First-principles data

SrAg2SiS4 (I-42m, tetragonal); HSE06 hybrid DFT; computed energy band gap 1.74 eV; vs experimental value: band gap 2.08 eV (tetragonal Ag2BaGeS4 type, powder, diffuse reflectance)
CdSnSbAs (Cc), start: HSE06; GW (G0W0 from HSE06); computed energy band gap 0.16 eV
Mg2CdS3 (Fdd2, orthorhombic); HSE06 hybrid DFT; computed energy band gap 3.61 eV
t-BaSnF4; G0W0 with spin-orbit coupling; computed energy band gap 6.02 eV
Pb27CrSn8Te36 (Amm2); HSE06 hybrid DFT; computed energy band gap 0.64 eV
AgZn2AlTe4 (I-4, tetragonal); HSE06 hybrid DFT; computed energy band gap 1.90 eV
Sc5Ge3N (P63/mcm); HSE06 hybrid DFT; computed energy band gap 0.00 eV
Zn26AlS27 (F-43m); r2SCANh; computed energy band gap 0.00 eV